compound; space group; case; method; remark; V/N [Å³/atom]; expt.
CSi5; Imm2; at 2 GPa; PET-OMat-S (machine-learned potential); -; 16.2; -
rhombohedral LiYTe2; #166; -; PET-OMat-S (machine-learned potential); -; 28.8; -
V2WMoS8; Pmm2; -1.5% biaxial strain in the (010) plane; PBE+D3(BJ); -; 16.4; -
rhombohedral Li7BiO6; #146; -; MACE-MPA-0 (machine-learned potential); -; 10.3; -
orthorhombic HfZr2TiN4; #25; -3% (001) biaxial strain; PBEsol; -; 10.7; -
hexagonal Sc2TaBiN4; #187; -; PBE; -; 12.4; -
tetragonal PbAl2HfO6; #121; -; rVV10; -; 10.7; -
TaWCo6; P-6m2; +0.75% biaxial strain in the (0001) plane; EAM (force field); -; 12.3; -
quartz (SiO2); #152; -1% (0001) biaxial strain; PBE; -; 13.2; unstrained SiO2 (P3221): volume 13.03 Å³/atom (diffraction)
rhombohedral ZnI2; #166; -; rev-vdW-DF2; -; 32.1; -
cubic Zr3VC4; #221; -; r2SCAN; -; 12.1; -
In3Al; I4/mmm; -; SevenNet-l3i5 (machine-learned potential); doubtful: it relaxed to a cell whose proportions differ from the given one's by over 8%; 24.9; -
trigonal HgS; #152; -; BLYP; -; 22.7; volume 23.55 Å³/atom (diffraction)
Pt2SnSi; Pmn21; +2% biaxial strain in the (001) plane; PBEsol; -; 17.3; -
triclinic SbTiNbO6; #2; -; r2SCAN; -; 12.3; -
trigonal W3FeB8; #156; -; PBE; -; 8.9; -